First-principles data

Q: What does r2SCAN+rVV10 give for BaNi$_{2}$Si$_{2}$O$_{7}$ in I4/mmm (remark: not the ground state)?
A: The volume is 10 Å³ per atom.

Q: What does DFT (r2SCAN) give for ZrSi2C3 in Imm2?
A: The volume is 12 Å³ per atom.

Q: What does DFT (r2SCAN) give for chalcopyrite MgSnP$_{2}$?
A: The volume is 25 Å³ per atom.

Q: What does PET-OMAD-S (machine-learned potential) give for Cd$_{4}$SSe$_{3}$ in P$\bar{4}$3m?
A: The volume is 27 Å³ per atom.

Task: estimate the DFT-PBEsol result for CaO$_{2}$ in Immm (-0.75% biaxial strain parallel to (100)).
Answer: volume 12 Å³ per atom

Q: What does MEAM (force field) give for Ti3Pt in Pm-3n (-2% biaxial strain in the (111) plane)?
A: The volume is 16 Å³ per atom.
Experimentally, unstrained Ti3Pt (Pm-3n) has a volume of 15.91 Å³/atom (diffraction).

Q: What does hybrid DFT (HSE06) give for Na4H4TeSSe2 in Cm, monoclinic?
A: The volume is 21 Å³ per atom.

Q: What does hybrid DFT (HSE06) give for SrAg$_{2}$Zn in R$\bar{3}$m?
A: The volume is 25 Å³ per atom.

Q: What does hybrid DFT (HSE06) give for Sc$_{2}$SbTe in P4/mmm?
A: The volume is 25 Å³ per atom.

Task: estimate the HSE12s result for Zn$_{5}$S$_{4}$Te in P3m1.
Answer: volume 22 Å³ per atom

Q: What does PET-OMAD-S (machine-learned potential) give for AgInSe$_{2}$ in R$\bar{3}$m (ε_[1$\bar{1}$00] = +0.75%, uniaxial)?
A: The volume is 22 Å³ per atom.
As measured, unstrained AgInSe2 (I-42d) has a volume of 27.00 Å³/atom (diffraction).

Q: What does PET-OMat-S (machine-learned potential) give for Sc$_{4}$PAsBi$_{2}$ in P2/m?
A: The volume is 23 Å³ per atom.